First-principles data

| Compound | Space group | Theory | Volume [Å³ per atom] | lab value |
|---|---|---|---|---|
| Sr2SnP2 | Cmc2_1 | PBEsol | 27 | - |
| Nb5Al | Cmmm | PET-MAD-S 1.6 (machine-learned potential) | 18 | - |
| MnFeCo3Pd3 | C2/m | r2SCAN | 13 | - |
| Pd5PtGe3 | Amm2 | r2SCAN | 15 | - |
| ordered Mg0.4Cd0.6S0.8Se0.2 | R3m | HSE06 | 25 | - |
| ordered Hf0.75Ti0.25TaSi | Amm2 | PBEsol | 16 | - |
| Ta4GaTe4S4 | F-43m | MS1 | 25 | - |
| Ba2IrCu | R3m | r2SCAN | 35 | - |
| Ba2GaSnAs | P2_1/m | r2SCAN | 36 | - |
| ordered Hf0.5Zr0.5TiAs | Cmcm | r2SCAN | 17 | - |
| Ti5VPb2O | Cm | r2SCAN | 16 | - |
| YHOS | P21/m | MS-PBEl | 16 | - |
| NaTaBr6 | C2/m | r2SCAN+D3(BJ) | 31 | - |
| ZrTi2Mn | P4/mmm | PET-OMat-S (machine-learned potential) | 17 | - |
| Cd2HgC3N6 | C2/m | PBEsol | 13 | - |
| ErCo2Ge2 | I4/mmm | MACE-MPA-0 (machine-learned potential) | 16 | - |
| Hf2SnSe6 | C2/m | rVV10 | 26 | - |
| AuBiTe3 | Cmc21 | PET-OMAD-S+D3(BJ) (machine-learned potential) | 32 | - |
| Ta3Mo4 | I4/mmm | PET-MAD-S 1.6 (machine-learned potential) | 17 | - |
| Ba3BiAsS8 | P3m1 | HSE06 | 29 | - |
| Sr2AgSbO6 | I4/m | LDA | 13 | - |
| ordered AlP0.25As0.5Sb0.25 | I-42m | r2SCAN | 24 | - |
| Sr2Au3Al | Pmm2 | HSE06 | 26 | - |
| Ti2CrAg | P4/mmm | PBEsol | 15 | - |
| ordered Sn1.5Ge1.5N4 | Imm2 | PBEsol | 12 | - |
| Ga3PAs2 | Cmc21 | PBEsol | 22 | - |
| NbNi | P4/nmm | vdW-DF2 | 16 | - |
| AgAlS2 | Pna2_1 | r2SCAN | 21 | AgAlS2 (P3m1): volume = 18.14 Å³/atom (diffraction) |
| CaCu2AsSb | P3m1 | r2SCAN | 21 | - |
| ordered In2S1.5Se1.5 | Pm | rVV10 | 27 | - |
| Zr8Bi | I4/mmm | PBEsol | 22 | - |
| ordered Hg0.2Zn0.8Se0.6Te0.4 | C2 | HSE06 | 27 | - |